Calculated properties

| Formula | Space group | System | experimental value | Theory | Remark | Result |
|---|---|---|---|---|---|---|
| h-BN | P63/mmc | -0.8% uniaxial strain along [1-100] | unstrained BN (hexagonal, P63/mmc): a = 2.5, c = 6.66 Å (298 K), density = 2.29 g/cm³ | rVV10 | - | a-axis lattice constant 2.505 Å; c-axis length 6.652 Å; mass per unit volume 2.269 g/cm³; mean nearest-neighbour distance 1.446 Å; shortest bond length from B to its first coordination sphere 1.446 Å; distance from B to its farthest first-shell neighbor 1.452 Å |
| TiWO5 | Pmma | - | - | DFT (PBE) | - | mass per unit volume 6.115 g/cm³; mean nearest-neighbour distance 1.880 Å; a-axis lattice constant 7.379 Å; cell length b 3.781 Å; c-axis length 6.066 Å; average Ti-site bond length (6 nearest neighbors) 1.982 Å |
| rock-salt InN | Fm-3m, No. 225 | -0.75% biaxial strain in the (001) plane | unstrained InN (P63mc): volume = 15.39 Å³/atom (diffraction) | MACE-MPA-0 (machine-learned potential) | - | V/N 12.8 Å^3/atom |
| SrTi2ZrO6 | R32, No. 155 | - | - | DFT (PBE) | - | mass per unit volume 5.154 g/cm³; mean nearest-neighbour distance 2.037 Å; a-axis lattice constant 5.572 Å; c-axis length 13.32 Å; average Zr-site bond length (3 nearest neighbors) 2.057 Å |
| In3P2As | P-3m1, No. 164 | - | - | r2SCAN+D3(BJ) | doubtful: it includes the strain energy of another functional's geometry | ΔE_f -0.14 eV/atom |
| NiCr2PtO6 | Cmmm | - | - | PBE+U | - | V/N 11.1 Å^3/atom |
| GaAs | - | - | volume = 22.59 Å³/atom (diffraction) | SCAN | - | V/N 22.8 Å^3/atom |
| TiPt3Si4 | Pm, No. 6 | +3% biaxial strain in the (001) plane | - | PET-MAD-S 1.6 (machine-learned potential) | - | V/N 15.7 Å^3/atom |
| Sb2Te3 | - | free-standing 2D crystal, +3% biaxial strain in its plane | - | MACE-MPA-0+D3(BJ) (machine-learned potential) | without LO-TO splitting | highest-frequency Γ mode without LO–TO splitting 172 cm⁻¹ |
| Cd3SSeTe | P3m1, No. 156 | - | - | SevenNet-0 (machine-learned potential) | - | ΔE_f -0.56 eV/atom |
| galena (PbS) | Fm-3m, No. 225 | - | highest zone-centre phonon = 65.04 cm⁻¹ (300 K, zone-centre TO phonon) | DFT (PBEsol) | without LO-TO splitting | highest-frequency Γ mode without LO–TO splitting 74 cm⁻¹ |
| Cu2In2Se3S | C2, No. 5 | +1.6% uniaxial strain along [010] | - | SevenNet-l3i5+D3(BJ) (machine-learned potential) | - | ΔE vs. the undeformed cell 0.583 meV/atom; σ (uniaxial, tension positive) 0.517 GPa |
| MoReS4 | - | free-standing 2D crystal, +2% biaxial strain in its plane | - | optB88-vdW | - | near-Fermi-level density of states (DOS, window half-width ≈ 0.2 eV) 0.563 states/eV per atom; ΔE vs. the undeformed cell 5.994 meV/atom; average in-plane stress (tensile positive) 1.565 N/m |
| CaCH2O3Cl | C2/m | -2% biaxial strain in the (001) plane | unstrained CaCH2O3Cl (C2/m): volume = 11.88 Å³/atom (diffraction) | PET-MAD-S 1.6 (machine-learned potential) | - | V/N 11.6 Å^3/atom |
| ZnSe | P4/nmm, No. 129 | - | ZnSe (F-43m): band gap = 2.82 eV | hybrid DFT (HSE06) | - | computed band gap 2.62 eV |
| BiOI | - | free-standing 2D crystal | - | PBE0@PBE | - | conduction band minimum below the vacuum level 4.01 eV |
| PbSi3 | R3m, No. 160 | - | - | WC | - | V/N 24.3 Å^3/atom |
| WMoS3Se | P3m1, No. 156 | -1.6% biaxial strain in the (0001) plane | - | GFN1-xTB (tight binding) | doubtful: it relaxed to a cell whose proportions differ from the given one's by over 8% | ΔE vs. the undeformed cell 5.949 meV/atom; direction-averaged in-plane stress σ_ip (positive for tension) -3.456 GPa |
| Na2Br3 | R-3c, No. 167 | - | - | optB88-vdW | - | computed band gap 0.00 eV |
| HfTa3O8 | Immm, No. 71 | - | - | DFT (PBE) | - | near-Fermi-level density of states (DOS, window half-width ≈ 0.4 eV) 0.423 states/eV per atom |
| ordered BiTe0.5Se0.5 | R-3m, No. 166 | - | - | optB88-vdW | - | ΔE_f -0.11 eV/atom |
| Sc2InGaO6 | R3, No. 146 | - | - | DFT (PBE) | - | computed minimum direct band gap 3.905 eV |
| SrRu2As2 | I4/mmm, No. 139 | -3% uniaxial strain along [100] | - | DFT (PBEsol) | - | near-Fermi-level density of states (DOS, window half-width ≈ 0.2 eV) 0.376 states/eV per atom; ΔE vs. the undeformed cell 7.946 meV/atom; σ (uniaxial, tension positive) -4.052 GPa |
| MgCo6Sn6 | P6/mmm | - | - | SCAN | doubtful: it includes the strain energy of another functional's geometry | ΔE_f 0.05 eV/atom |
| Y2LuScO6 | R3, No. 146 | R3 order with 50% unlike pairs | - | DFT (PBE) | - | relative energy vs. the R3 ordering with 100% heteroatomic pairs 11.14 meV/atom |
| cubic PbTiO3 | - | started as Pmmm | - | DFT (PBE) | - | total energy with respect to the I4/m structure 39.20 meV/atom |
| ZrS2 | P-3m1, No. 164 | - | - | PBE+D3(BJ) | - | V/N 21.8 Å^3/atom |
| Bi2ZrWO8 | C2, No. 5 | -1.2% biaxial strain in the (010) plane | - | DFT (PBEsol) | - | V/N 13.1 Å^3/atom |
| TiVSi | R3m, No. 160 | - | - | PET-OMat-S (machine-learned potential) | - | V/N 15.7 Å^3/atom |
| Cd7HgSe6Te2 | Amm2, No. 38 | - | - | PBE+D3 | - | computed minimum direct band gap 0.207 eV |
| FeCo2Ni | P2/m, No. 10 | - | - | PET-OMat-S (machine-learned potential) | without LO-TO splitting | highest-frequency Γ mode without LO–TO splitting 294 cm⁻¹ |
| AgCuIn2 | Pmm2, No. 25 | - | - | DFT (PBEsol) | - | near-Fermi-level density of states (DOS, window half-width ≈ 0.2 eV) 0.292 states/eV per atom; mean magnitude of the group velocity on the Fermi surface 9.401 10⁵ m/s |